First-principles data

With DFT-r2SCAN, we obtain for Cr3GeN (Cmcm) an enthalpy of formation of -0.33 eV per atom. Calculations on Co3O4 (Fdd2) with r²SCAN+U (remark: the magnetic order is undecided) yield a maximum atomic magnetic moment μ_max of 2.72 Bohr magnetons, a magnetic polarization J of 0.00 T and a ferromagnetic stabilization energy relative to the lowest competing magnetic order of -193 meV per magnetic atom. Experimentally, Co3O4 (normal spinel, Fd-3m) has an ordered moment of 3.02 μB (for Co). With r²SCAN+rVV10, we obtain for NaSrBi6 (Fm-3m) an atomic volume of 30.6 Å³ per atom. With DFT-HSE06, we obtain for spinel MgIn2O4 (Fd-3m) a computed minimum direct energy gap of 3.54 eV. Calculations on La4Co3O10 (I4/mmm) with r²SCAN+U yield a density ρ of 7.25 g/cm3, a formation energy with respect to competing phases of 42 meV/atom and an electronic DOS g(EF) of 0.08 per eV per atom. Calculations on BiF5 (I4/mcm) with DFT-HSE06 yield a computed band gap of 0.00 eV. Calculations on rhombohedral CoZrF6 (R-3) with r²SCAN+U yield a maximum atomic magnetic moment μ_max of 2.66 Bohr magnetons, a magnetic polarization J of 0.00 T and a ferromagnetic stabilization energy relative to the lowest competing magnetic order of -1 meV per magnetic atom. Calculations on La3Pt3Bi4 (I-43d) with r²SCAN+rVV10 yield an enthalpy of formation of -1.03 eV per atom. Calculations on BaSeO4 (Cmcm) with DFT-HSE06 yield a computed band gap of 6.10 eV. With DFT-PBE, we obtain for Tc2N (Pnnm) (spin polarisation off) a density ρ of 9.99 g/cm3, an atomisation energy per atom of 6.29 eV per atom and an electronic DOS g(EF) of 0.80 per eV per atom. With DFT-PBE, we obtain for ullmannite-type PdSbS an enthalpy of formation of -0.40 eV per atom. Calculations on Ba2CrUO6 (Fm-3m) with r²SCAN+U yield a net magnetic moment μ of 0.00 Bohr magnetons per atom. Calculations on Cs6InAs3 (P21/m) with r²SCAN+rVV10 yield a modulus of rigidity of 10 GPa and a modulus of elasticity in tension of 25 GPa. With r²SCAN linear response, we obtain for NiMn2Se3 (P63/mcm) a Weiss constant θ from linear-response Jij of -781 K. With DFT-r2SCAN, we obtain for CePtGe (I41md) (remark: the magnetic order is undecided) a net magnetic moment μ of 0.32 Bohr magnetons per atom. Calculations on PbCuO2 (Imma) with r²SCAN+rVV10 yield a maximum atomic magnetic moment μ_max of 0.54 Bohr magnetons, a magnetic polarization J of 0.00 T and a ferromagnetic stabilization energy relative to the lowest competing magnetic order of -81 meV per magnetic atom.